Calculated properties

Task: estimate the SevenNet-0 (machine-learned potential) result for PbZrP2O8 [C2/m, No. 12].
Answer: modulus of rigidity (Hill average) 32.44 GPa, Young's modulus (Voigt–Reuss–Hill average) 81.94 GPa, polycrystalline Poisson's ratio ν (Hill average) 0.263, polycrystalline longitudinal elastic wave velocity v_l 4.692 km/s, S-wave velocity of the polycrystalline material 2.661 km/s and θ_D^el 359.2 K

Task: estimate the OFR2 result for Nb2VPt [P42/mmc, No. 131] (treated as non-magnetic).
Answer: calculated bandgap energy 0.00 eV

Task: estimate the HSE result for TaZn7 [Fm-3m, No. 225] (ε_[111] = -1.5%, uniaxial).
Answer: calculated bandgap energy 0.00 eV

Q: What does optB88-vdW give for Mo4Ir2PtAg [Pmm2] (+0.75% biaxial strain in the (001) plane)?
A: The N(E) within ~0.2 eV of E_F is 0.596 states/eV per atom.

Q: What does GGA-PBEsol give for LiCd2GaTe4 [I-4, No. 82]?
A: The enthalpy of formation is -0.47 eV/atom.

Task: estimate the r²SCAN result for Cs2Zn2SbP [P-6m2, No. 187].
Answer: atomic volume 32.7 A^3/atom

Q: What does HSE give for Cu4InAl [C2/m, No. 12]?
A: The enthalpy of formation is -0.11 eV/atom.

Q: What does optB88-vdW give for In7P5Sb2 [R3m, No. 160]?
A: The atomic volume is 29.5 A^3/atom.

Task: estimate the BLYP result for MnCd7SeTe7 [Pmm2, No. 25].
Answer: calculated bandgap energy 0.64 eV

Task: estimate the r²SCAN result for Sc6Zn5Al [Cmmm, No. 65].
Answer: N(E) within ~0.4 eV of E_F 0.686 states/eV per atom

Task: estimate the RS-DDH result for SrTa2V2O11 [Cm, No. 8].
Answer: calculated bandgap energy 4.72 eV

Task: estimate the GGA-PBEsol result for MnAl [Pm-3m, No. 221] ((110)-plane biaxial strain: +0.5%).
Answer: total magnetic moment per atom 0.94 μB/atom

Q: What does PET-OMat-S (machine-learned potential) give for tetragonal Mo5Si3 (ε_[110] = -0.75%, uniaxial)?
A: The atomic volume is 14.3 A^3/atom.
Measurements on unstrained Mo5Si3 (I4/mcm) find a volume of 14.17 Å³/atom (diffraction).

Q: What does r²SCAN give for TaCr4Al3 [P4/mmm, No. 123]?
A: The bulk elastic modulus is 137 GPa.

Task: estimate the rVV10 result for ZrVS3Se [Pm, No. 6].
Answer: lowest optical-branch frequency at the BZ center (negative for an imaginary mode) 79.45 1/cm

Task: estimate the PET-OMat-S (machine-learned potential) result for TiO2 [P3121, No. 152].
Answer: atomic volume 20.2 A^3/atom
As measured, TiO2 (P42/mnm) has a volume of 10.41 Å³/atom (diffraction).

Task: estimate the RPA@r²SCAN result for ZrWCSi [R3m].
Answer: enthalpy of formation -0.32 eV/atom

Q: What does GGA-PBEsol give for WAl5 [R32, No. 155]?
A: The N(E) within ~0.2 eV of E_F is 0.261 states/eV per atom.

Task: estimate the GGA-PBEsol result for LaIrPd [Imma, No. 74] (remark: without LO-TO splitting).
Answer: ω_max(Γ) 241 1/cm

Task: estimate the HSE result for Nb2MnTe4 [C2/m, No. 12] (magnetic moments in a 120° spiral).
Answer: total magnetic moment per atom 0.02 μB/atom

Task: estimate the GGA-PBEsol result for Ag3Mn3VS8 [R-3m] (-0.75% biaxial strain in the (0001) plane).
Answer: total magnetic moment per atom 0.75 μB/atom

Task: estimate the GGA-PBEsol result for CdMg2S2Se [R3m].
Answer: electron effective mass m* 0.18 m_0

Task: estimate the TASK result for BaSrSn4O6 [Amm2, No. 38].
Answer: calculated bandgap energy 1.46 eV

Q: What does WC give for Ir8Ni [I4/mmm, No. 139]?
A: The 589 nm reflectivity is 76.53 %, the index of refraction at 589 nm is 2.814, the extinction coefficient k at 589 nm is 5.780, the index of refraction at 193 nm is 0.978 and the extinction coefficient k at 193 nm is 1.904.

Q: What does r²SCAN+D4+SOC give for Th3P4-type La3Te4 (ε_[110] = +2%, uniaxial)?
A: The N(E) within ~0.4 eV of E_F is 0.792 states/eV per atom.

Q: What does GGA-PBEsol give for Zr3Pt4Sb4 [I-42m, No. 121]?
A: The θ_D^el is 264.7 K.

Q: What does r²SCAN give for Li2Sn3PbTe6 [C2/m, No. 12]?
A: The crystal density is 6.223 g cm⁻³, the average distance from each atom to its closest neighbor is 3.032 Å, the a is 19.14 Å, the unit cell dimension b is 4.362 Å, the c is 8.863 Å and the cell angle beta (conventional cell) is 104.4 degrees.

Q: What does r²SCAN give for Au [Fm-3m, No. 225] (+1.5% (111) biaxial strain, out-of-plane dimension fixed) (remark: doubtful)?
A: The E_strain is 6.819 meV per atom.

Q: What does r²SCAN give for PdNi2Au2In [P3m1, No. 156]?
A: The calculated bandgap energy is 0.00 eV.

Task: estimate the HSEsol result for Ba5Ga [P4/mmm, No. 123].
Answer: N(E) within ~0.2 eV of E_F 1.018 states/eV per atom

Q: What does PET-OMat-S (machine-learned potential) give for B20 RuGe [P213]?
A: The atomic volume is 14.6 A^3/atom.

Q: What does r²SCAN give for SnTe2 [I4/mcm, No. 140]?
A: The N(E) within ~0.2 eV of E_F is 0.092 states/eV per atom.